Calculated properties

crystal; symmetry; theory; result; lab value
cubic AlP; -; vdW-DF-cx; K0 86 GPa; bulk modulus = 95 GPa
InBa₂SbSe₅; Cmc2₁; MS2; atomic volume 30.2 Å³ per atom; volume = 29.56 Å³/atom (153 K, diffraction)